Computed values

crystal, symmetry, system, method, calculated band gap [eV], measured
fergusonite LaNbO4, C2/c, -, hybrid DFT (HSE06), 5.16, "band gap 4.35 eV (monoclinic fergusonite, powder, UV-vis diffuse reflectance)"
Cu2HgSiSe2Te2, Fmm2, -, DFT (LDA), 0.00, -
Al1 Ru1, "P4mm, tetragonal", with the lattice vectors of AgAl, HSEsol+SOC, 0.00, "unstrained Al1 Ru1 (Pm-3m): band gap 0 eV (metallic, no gap)"
Ni1 P1 Y1, "P6₃/mmc, hexagonal", -, DFT (r2SCAN), 0.00, -
marcasite-type FeSe₂, "Pnnm, orthorhombic", (010) plane strained biaxially by +1%, r²SCANh, 1.52, "unstrained FeSe2 (orthorhombic, Pnnm): band gap 1.0 eV"
Hg1 Mg2 Te6 Zn3, "P3m1, trigonal", -, DFT (r2SCAN), 1.02, -
Al1 Co4 Ta1, "F-43m, cubic", with the lattice vectors of TaNiCo₄, hybrid DFT (HSE06), 0.00, -
fluorite-type MgF₂, "Fm-3m, cubic", -, PBEsol+D3(BJ), 6.38, MgF2 (P42/mnm): band gap 12.4 eV (reflectance)